First-principles data

Q: What does MACE-MPA-0 (machine-learned potential) give for TaSbO5 in #47?
A: The highest zone-centre vibration of the computed cell is 888.6 cm⁻¹ and the energy relative to the Pmma order is 31.46 meV/atom.

Task: estimate the DFT-LDA result for manganese selenide (MnSe) in #119 ((110)-plane biaxial strain: +2%).
Answer: highest zone-centre vibration of the computed cell 252.3 cm⁻¹, largest spin moment on one atom 3.738 μB, energy relative to the unstrained cell 1.832 meV/atom and mean in-plane stress, positive in tension 0.701 GPa

Q: What does DFT-LDA give for rock-salt zinc oxide in #225?
A: The highest zone-centre vibration of the computed cell is 522.3 cm⁻¹.

Q: What does r2SCAN meta-GGA give for θ-alumina in #12?
A: The highest zone-centre vibration of the computed cell is 843.4 cm⁻¹.

Q: What does DFT-LDA give for SnO in Fm-3m?
A: The highest zone-centre vibration of the computed cell is 312.7 cm⁻¹.

Q: What does DFT (PBEsol) give for CaSrO2 in P4/mmm?
A: The highest zone-centre vibration of the computed cell is 378.5 cm⁻¹.

Task: estimate the DFT (PBEsol) result for CaSnO2 in #51.
Answer: highest zone-centre vibration of the computed cell 434.1 cm⁻¹ and hole mass (harmonic mean over directions) 0.454 m_e

As measured, CuCrO2 (R-3m) has an ordered moment of 2.8 μB (single crystal, for Cr, 5 K, neutron diffraction).
Task: estimate the DFT (PBE) result for cuprous chromite (CuCrO2) in #12.
Answer: highest zone-centre vibration of the computed cell 650.0 cm⁻¹ and largest spin moment on one atom 2.340 μB

Task: estimate the DFT-LDA result for Tl2InSbS4 in P-42m.
Answer: highest zone-centre vibration of the computed cell 327.9 cm⁻¹ and energy relative to the I-42m order 0.948 meV/atom

Q: What does DFT (PBEsol) give for CaCdO2 in #123?
A: The highest zone-centre vibration of the computed cell is 396.2 cm⁻¹.

Task: estimate the SevenNet-0 (machine-learned potential) result for a sheet of cadmium oxide (CdO).
Answer: highest zone-centre vibration of the computed cell 427.7 cm⁻¹

Q: What does PET-MAD-S 1.6 (machine-learned potential) give for simple cubic Ge in Pm-3m?
A: The highest zone-centre vibration of the computed cell is 126.5 cm⁻¹.